First-principles data

AgCdGaTe3 (space group Cm)
functional: r²SCAN+rVV10
density ρ: 5.87 g/cm³
decomposition energy (negative if stable): 21 meV/atom
energy of cohesion: 2.84 eV per atom

skutterudite NiP3
functional: DFT (r2SCAN)
volume per atom: 15 Å³ per atom
measured: volume = 14.92 Å³/atom (diffraction)